DFT results

When LaV47N24 (Cm) is calculated with r²SCAN, the modulus of elasticity in shear is 137 GPa and the E is 352 GPa.
We ran r²SCAN on LaIrAs (I41md) and found that its modulus of elasticity in shear is 36 GPa and its E is 98 GPa.
When C3S2 (Cmce) is calculated with r²SCAN+rVV10, the modulus of elasticity in shear is 4 GPa and the E is 10 GPa.
We ran r²SCAN+rVV10 on Sc4SbTe4 (C2/m) and found that its modulus of elasticity in shear is 35 GPa and its E is 86 GPa.
When Sc5AsS4 (Immm) is calculated with r²SCAN, the modulus of elasticity in shear is 60 GPa and the E is 151 GPa.
When Hf3Nb2Al3 (P63/mcm) is calculated with GGA-PBEsol, the modulus of elasticity in shear is 59 GPa and the E is 154 GPa.
We ran r²SCAN on RbCu2TaTe4 (Ama2) and found that its modulus of elasticity in shear is 9 GPa and its E is 24 GPa.
We ran r²SCAN on W2Mo3Si3 (Ibam) and found that its modulus of elasticity in shear is 135 GPa and its E is 346 GPa.
When Cu4TiTe4 (R3m) is calculated with r²SCAN, the modulus of elasticity in shear is 24 GPa and the E is 61 GPa.
When Mg5CdS6 (C2/m) is calculated with r²SCAN, the modulus of elasticity in shear is 53 GPa and the E is 130 GPa.
We ran r²SCAN on MgGa2O4 (P21/c) and found that its modulus of elasticity in shear is 33 GPa and its E is 90 GPa.
When TbRhSn (P-62m) is calculated with r²SCAN, the modulus of elasticity in shear is 41 GPa and the E is 110 GPa.
We ran r²SCAN on BaPd5Si2 (Immm) and found that its modulus of elasticity in shear is 40 GPa and its E is 105 GPa.
When K6BaBr8 (Fm-3m) is calculated with r²SCAN+rVV10, the modulus of elasticity in shear is 8 GPa and the E is 19 GPa.
When 1:2 ordered perovskite Ba3MgTa2O9 is calculated with r²SCAN, the modulus of elasticity in shear is 91 GPa and the E is 225 GPa.
We ran r²SCAN on LaY31Ag32 (Im-3m) and found that its modulus of elasticity in shear is 31 GPa and its E is 81 GPa.
When Cd2TeO5 (C2/c) is calculated with r²SCAN, the modulus of elasticity in shear is 37 GPa and the E is 100 GPa.
When Zr7Pt3 (P63mc) is calculated with r²SCAN, the modulus of elasticity in shear is 35 GPa and the E is 95 GPa.
When Zr3TlS (Cmcm) is calculated with r²SCAN+rVV10, the modulus of elasticity in shear is 40 GPa and the E is 109 GPa.
When Cu2PS4 (I-4) is calculated with r²SCAN, the modulus of elasticity in shear is 26 GPa and the E is 68 GPa.
When 1T-HfSe2 (P-3m1) is calculated with r²SCAN+D4, the modulus of elasticity in shear is 22 GPa and the E is 53 GPa.
We ran r²SCAN+rVV10 on hexagonal Sb2Te (P-3m1) and found that its modulus of elasticity in shear is 23 GPa and its E is 58 GPa.
We ran r²SCAN+rVV10 on Sb2Te3 (P-3m1) and found that its modulus of elasticity in shear is 16 GPa and its E is 41 GPa. Experiment gives Sb2Te3 (R-3m) a shear modulus of 18 GPa (polycrystal, 300 K, resonant ultrasound) and a Young's modulus of 45 GPa (polycrystal, 300 K, resonant ultrasound).
When Pt2Al3 (P-3m1) is calculated with r²SCAN, the modulus of elasticity in shear is 86 GPa and the E is 220 GPa.
We ran r²SCAN+rVV10 on Sc6In2O (Fm-3m) and found that its modulus of elasticity in shear is 44 GPa and its E is 113 GPa.
When RuTa3S8 (Imm2) is calculated with r²SCAN, the modulus of elasticity in shear is 24 GPa and the E is 59 GPa.
We ran r²SCAN on AgMg2GaS4 (I-42m) and found that its modulus of elasticity in shear is 21 GPa and its E is 57 GPa.
We ran r²SCAN+rVV10 on Cd5TeS4 (P3m1) and found that its modulus of elasticity in shear is 15 GPa and its E is 41 GPa.
When BaLaPd2Sb2 (P-3m1) is calculated with r²SCAN, the modulus of elasticity in shear is 28 GPa and the E is 73 GPa.
We ran r²SCAN+rVV10 on La2SnS5 (Pbam) and found that its modulus of elasticity in shear is 40 GPa and its E is 104 GPa.
When A15 Cr3Si is calculated with GGA-PBEsol, the modulus of elasticity in shear is 167 GPa and the E is 415 GPa. In experiments on it, the shear modulus is 137 GPa and the Young's modulus is 351 GPa.
We ran r²SCAN on Y3Ni2Al9 (Immm) and found that its modulus of elasticity in shear is 68 GPa and its E is 163 GPa.